{"compound": "InAlP2", "space_group": "I-42d", "method": "LDA", "mean atomic volume [Å^3/atom]": 22}
{"compound": "CsAgAlF6", "space_group": "C2", "method": "r2SCAN+rVV10", "mean atomic volume [Å^3/atom]": 18, "lab value": "CsAgAlF6 (Pnma): volume = 15.37 Å³/atom (diffraction)"}
{"compound": "tetragonal CaSnS2", "space_group": "P4/mmm, tetragonal", "system": "(001) plane strained biaxially by -1.5%", "method": "optB88-vdW", "mean atomic volume [Å^3/atom]": 23}
{"compound": "Sn3GeO8", "space_group": "P-4m2", "system": "at 5 GPa", "method": "rigid-ion Morse (force field)", "mean atomic volume [Å^3/atom]": 12}
{"compound": "rhombohedral CdZn4S2Se3", "space_group": "R3m, rhombohedral", "method": "MACE-MPA-0+D3(BJ) (machine-learned potential)", "mean atomic volume [Å^3/atom]": 23}
{"compound": "NbSiP", "space_group": "P4/nmm", "method": "OFR2", "mean atomic volume [Å^3/atom]": 15}
{"compound": "tetragonal YNbO4", "space_group": "I41/a", "method": "PET-OMat-S (machine-learned potential)", "mean atomic volume [Å^3/atom]": 13, "lab value": "YNbO4 (C2/c): volume = 12.22 Å³/atom (diffraction)"}
{"compound": "triclinic ZrSe2Cl2", "space_group": "P-1, triclinic", "method": "rVV10", "mean atomic volume [Å^3/atom]": 26}
{"compound": "monoclinic La3P2Se", "space_group": "C2/m, monoclinic", "method": "HSEsol+SOC", "mean atomic volume [Å^3/atom]": 27}
{"compound": "Tl2PtBr5Cl", "space_group": "I4mm", "method": "SevenNet-0 (machine-learned potential)", "mean atomic volume [Å^3/atom]": 31}
{"compound": "Mg2Zn2S3Se", "space_group": "P3m1", "method": "r2SCAN", "mean atomic volume [Å^3/atom]": 22}
{"compound": "hexagonal Mg3Rh2PtIn3", "space_group": "P-62m, hexagonal", "method": "mBEEF", "mean atomic volume [Å^3/atom]": 17}
{"compound": "rhombohedral silver indium telluride", "space_group": "R3m, rhombohedral", "method": "r2SCAN", "mean atomic volume [Å^3/atom]": 34, "lab value": "AgInTe2 (I-42d): volume = 33.02 Å³/atom (diffraction)"}
{"compound": "orthorhombic Cd3S2Se", "space_group": "Immm, orthorhombic", "method": "CHGNet 0.3.0 (machine-learned potential)", "mean atomic volume [Å^3/atom]": 22}
{"compound": "tetragonal dinickel boride", "space_group": "I4/mcm, tetragonal", "method": "HSE03", "mean atomic volume [Å^3/atom]": 9, "lab value": "volume = 8.82 Å³/atom (diffraction)"}
{"compound": "triclinic Mg3Hf5ZrIn3", "space_group": "P-1, triclinic", "method": "PET-OMAD-S (machine-learned potential)", "mean atomic volume [Å^3/atom]": 21}
{"compound": "Ba5OSe4", "space_group": "Immm", "method": "r2SCAN", "mean atomic volume [Å^3/atom]": 33}
{"compound": "cubic LuRu", "space_group": "Pm-3m, cubic", "method": "r2SCAN+SOC", "mean atomic volume [Å^3/atom]": 18, "lab value": "volume = 18.45 Å³/atom (diffraction)"}
{"compound": "tetragonal CaZrIr2", "space_group": "P4/mmm, tetragonal", "system": "(001) plane strained biaxially by -1.5%", "method": "HSE06", "mean atomic volume [Å^3/atom]": 18}
{"compound": "trigonal BaAl2Ge2O8", "space_group": "P-3, trigonal", "method": "PBEsol+D3", "mean atomic volume [Å^3/atom]": 16, "lab value": "BaAl2Ge2O8 (C2/c): volume = 15.11 Å³/atom (diffraction)"}
{"compound": "tetragonal SrMg2H6", "space_group": "P4/mmm, tetragonal", "system": "pressure: 16 GPa", "method": "HSE06", "mean atomic volume [Å^3/atom]": 10}
{"compound": "WP2", "space_group": "C2/m", "system": "+3% uniaxial strain along [100]", "method": "SG4", "mean atomic volume [Å^3/atom]": 15, "lab value": "unstrained WP2 (C2/m): volume = 14.60 Å³/atom (diffraction)"}
{"compound": "sphalerite zinc telluride", "method": "optB88-vdW", "mean atomic volume [Å^3/atom]": 30, "lab value": "volume = 28.22 Å³/atom (diffraction)"}
{"compound": "orthorhombic Ti2Cr", "space_group": "Cmcm, orthorhombic", "method": "vdW-DF3-opt1", "mean atomic volume [Å^3/atom]": 15}
{"compound": "MgZn3Se2Te2", "space_group": "C2", "method": "r2SCAN", "mean atomic volume [Å^3/atom]": 27}
{"compound": "hexagonal RhRu3", "space_group": "P63/mmc, hexagonal", "method": "SevenNet-l3i5 (machine-learned potential)", "mean atomic volume [Å^3/atom]": 14}
{"compound": "orthorhombic Al3BP3As", "space_group": "Pmm2, orthorhombic", "system": "(001) plane strained biaxially by +1.5%", "method": "GFN1-xTB (tight binding)", "mean atomic volume [Å^3/atom]": 19}
{"compound": "cubic ScAuCo4", "space_group": "F-43m, cubic", "method": "SevenNet-l3i5 (machine-learned potential)", "mean atomic volume [Å^3/atom]": 13}
{"compound": "tetragonal CdCu2Zn4", "space_group": "I4/mmm, tetragonal", "method": "vdW-DF2", "mean atomic volume [Å^3/atom]": 18}
{"compound": "VPdGa2", "space_group": "P4/mmm", "method": "r2SCAN", "mean atomic volume [Å^3/atom]": 14}
{"compound": "monoclinic Mg2CdHgZnSe5", "space_group": "Cm, monoclinic", "method": "LDA", "mean atomic volume [Å^3/atom]": 26}
{"compound": "orthorhombic CsLi2Sb", "space_group": "Pmmn, orthorhombic", "method": "r2SCAN", "mean atomic volume [Å^3/atom]": 32}